DFT results

Crystal  Symmetry  experimental value  Functional  Remark  Volume per atom [Å³ per atom]
Pb2SnTeSe2  Cm  -  r2SCAN  -  31
CaScSb  I4/mmm  -  r2SCAN  -  28
Mn3BeSe4  P-43m  -  PBEsol  not the ground state  23
NaLiMnI4  I-4  -  r2SCAN  -  41
Zr8Ir3Rh3Co2  Cm  -  SevenNet-l3i5 (machine-learned potential)  -  18
CoInAgCu2  Cmcm  -  MACE-MPA-0 (machine-learned potential)  -  15
trigonal Te  -  volume 33.94 Å³/atom (diffraction)  SevenNet-l3i5 (machine-learned potential)  -  35
Mg4La5Al  P4/mmm  -  PET-OMat-S (machine-learned potential)  -  30
Zn3BeS2Te2  Pm  -  PBEsol  -  22
RhCo8  I4/mmm  -  PBEsol  -  11
Sn3GeRuP4  P1  -  PET-OMat-S (machine-learned potential)  -  22
Na2ScSbSeS3  Pm  -  PET-OMat-S+D3(BJ) (machine-learned potential)  -  21
WTe3  P21/m  -  r²SCAN+rVV10  -  26
YbNbO4  I41/amd  -  TPSS  -  14
Ca2AgSbS4  P2/m  -  HSE06  -  22
NbAuAl  P6_3/mmc  -  PBEsol  -  16
Zn2SnSe3S  Cm  -  SOGGA11  -  28
Mg2Zn3S5  I-4m2  -  r2SCAN  -  21
La4RuZn3  Fmmm  -  r2SCAN  -  25
IrPtSi  F-43m  -  PET-OMAD-S (machine-learned potential)  -  15
SbBO3  P-1  -  rVV10  -  14
Ga2BAs2Sb  Imm2  -  BEEF-vdW  -  22
Bi4Te2S  C2/m  -  r²SCAN+D3(BJ)  -  33
Pd4AuSn  C2/m  -  PET-OMAD-S (machine-learned potential)  -  16
PdInPb  Ima2  -  OFR2  -  21
SrCuBi  R3m  -  PET-OMat-S (machine-learned potential)  -  29
FeBi2SnO6  P2_1/c  -  r2SCAN  -  13
HgMoNiIr  I4/mmm  -  LDA  -  14
Ag2InGaS4  C2/m  -  PBEsol  -  22
Ni3Fe  P4/mmm  Ni3Fe (Pm-3m): volume 11.14 Å³/atom (diffraction)  PET-OMat-S (machine-learned potential)  -  11
TaOBr2I  C2/m  -  r²SCAN+D3(BJ)  -  28
CaGa2AsPO7  R3  -  r2SCAN  -  15